Simulation summary

MACE-MPA-0 (machine-learned potential) predicts that FeSi-type OsSi (space group P213) (+1% biaxial strain in the (111) plane) has a cell volume per atom of 14 A^3/atom. As measured, unstrained OsSi (P213) has a volume of 13.22 Å³/atom (diffraction).

DFT-LDA gives Rb₂MnF₄ (rubidium tetrafluoromanganate(II)) (space group I4/mmm) a maximum site-projected spin moment of 4.751 μ_B.